First-principles data

crystal  space group  system  theory  remark  result  experiment
Cu3Au-type Pt₃Zn  -  -  GGA-PBEsol  -  formation energy from the elements -0.32 eV/atom  -
α-quartz silica  -  +1.6% biaxial strain in the (0001) plane  r²SCAN  -  strain energy per atom 1.292 meV per atom; direction-averaged in-plane stress σ_ip (positive for tension) 1.390 GPa  -
ordered LiMg₀.₅Cd₀.₅  Fm-3m  -  GGA-PBE  -  formation energy from the elements -0.18 eV/atom  -
Ta₂NbSi₆  C222  -1.5% biaxial strain in the (001) plane  r²SCAN  -  cell volume per atom 14.1 Å³ per atom  -
wurtzite ZnS  P63mc  -  GGA-PBE  -  cell volume per atom 20.6 Å³ per atom  volume 19.81 Å³/atom (diffraction)
Ca₂HgH₆  I4/mmm  -  PET-OMAD-S (machine-learned potential)  -  formation energy from the elements -0.26 eV/atom  -
2H-LiNbS2  P63/mmc  -2.4% uniaxial strain along [11-20]  CHGNet 0.3.0 (machine-learned potential)  without LO-TO splitting  top zone-centre optical mode 319 cm^-1  -
YAl₃Ga₂N₆  P3m1  -  GGA-PBEsol  -  cell volume per atom 9.6 Å³ per atom  -
Pb₂SnRuO₆  P4/mmm  at 9 GPa  GGA-PBEsol  -  magnetic moment 0.10 μB/atom  -
klockmannite copper(II) selenide  -  -  LDA  -  DOS near E_F (about ±0.4 eV) 0.309 states/eV per atom  -
SnZnO2  P4mm  -  SevenNet-l3i5 (machine-learned potential)  doubtful: it includes the strain energy of another functional's geometry  formation energy from the elements -1.15 eV/atom  -
CsCl-type ruthenium monosilicide  -  +3% biaxial strain in the (110) plane, other dimensions held  GGA-PBEsol  without LO-TO splitting  top zone-centre optical mode 225 cm^-1  -
ordered Hf₀.₅Ti₀.₅IrSi₂  Pm  at 3 GPa  GGA-PBE  -  DOS near E_F (about ±0.2 eV) 0.540 states/eV per atom  -
CoIrCl₆  -  two-dimensional (2D) nanosheet, +1.5% biaxial strain in its plane  HSE03  -  E_vac − E_CBM 5.16 eV  -
Zr₂CN  P4mm  -  PET-OMAD-S (machine-learned potential)  -  cell volume per atom 12.2 Å³ per atom  -
CdZn  Fd-3m  -  PET-OMat-S (machine-learned potential)  -  cell volume per atom 19.5 Å³ per atom  -
HfSi₅N₈  Pm  -  GGA-PBEsol  -  crystal density 4.475 g/cc; average nearest-neighbor distance ⟨d_NN⟩ 1.752 Å; unit-cell parameter a 7.772 Å; unit-cell parameter b 2.986 Å; cell parameter along the c axis 7.806 Å; interaxial angle β in the conventional cell 118.0 °  -
NbSnO₄  Cmmm  at 6 GPa  vdW-DF2  -  cell volume per atom 13.2 Å³ per atom  -
HfWTi₂Si₄  Pm  -  GGA-PBEsol  -  formation energy from the elements -0.64 eV/atom  -
wurtzite SiGe  P63mc  +1% uniaxial strain along [1-100]  HSE06@PBE  -  calculated bandgap energy 0.86 eV  Si0.5Ge0.5 (alloy, amorphous): optical gap 1.43 eV (film, hydrogenated a-Si,Ge:H, about 50 at.% Ge, magnetron sputtered, Tauc plot)
ordered Ba₁.₅Sr₀.₅Bi  Immm  -1.5% biaxial strain in the (010) plane  GGA-PBE  -  longest Ba bond length in the first coordination shell 4.635 Å; lattice strain perpendicular to the (010) planes 0.989 %  -
TiSiC₂  P6₃mc  +1.6% biaxial strain in the (11-20) plane  SCAN  -  directional harmonic mean hole mass ⟨1/m_h*⟩⁻¹ 1.449 m_0; strain energy per atom 7.595 meV per atom; direction-averaged in-plane stress σ_ip (positive for tension) 6.209 GPa  -
L12 PdFe₃  Pm-3m  spins ferromagnetic  GGA-PBE  -  formation energy from the elements 0.07 eV/atom  -
Bi4PO4I  C2/m  -  LDA  -  formation energy from the elements -0.88 eV/atom  -
body-centered cubic tantalum  -  at 2 GPa  EAM (force field)  -  VRH shear modulus G 68.33 GPa; polycrystalline Young's modulus (Hill) 184.1 GPa; C11 266.1 GPa; C12 168.6 GPa; C44 85.68 GPa; Poisson's ratio ν_H in the Hill approximation 0.347  Ta (Im-3m) at ambient pressure: Young's modulus 186 GPa (wire), Poisson's ratio 0.342 (fiber); Ta (bcc, Im-3m) at ambient pressure: shear modulus 69.2 GPa, C11 267 GPa, C12 158 GPa (single crystal); Ta (cubic, Im-3m) at ambient pressure: C44 82.55 GPa (single crystal, 298 K)
BaLiTeF  P4/nmm  -1.6% biaxial strain in the (110) plane  PBE0@PBE  -  calculated bandgap energy 4.03 eV  -
tin dioxide  P6₃/mmc  -  HSE  -  calculated bandgap energy 3.16 eV  SnO2 (P42/mnm): band gap 3.6 eV (300 K, optical)
yttrium platinum bismuthide  F-43m  -  PW91  -  wavenumber of the lowest-lying optical phonon at the Brillouin zone centre (negative if imaginary) 108.3 cm^-1  -
galena (lead sulfide)  -  +0.8% uniaxial strain along [001]  rev-vdW-DF2  -  directional harmonic mean hole mass ⟨1/m_h*⟩⁻¹ 0.136 m_0  unstrained PbS (Fm-3m): hole mass 0.1 m_e (approximate)
molybdenum ditelluride  -  two-dimensional (2D) nanosheet  WC  -  calculated bandgap energy 1.22 eV  -
SrZr₃O₆  R32  -  MACE-MPA-0 (machine-learned potential)  -  cell volume per atom 13.6 Å³ per atom  -
germanium diselenide  -  two-dimensional (2D) nanosheet  PBE+SOC  -  DOS near E_F (about ±0.2 eV) 0.283 states/eV per atom  -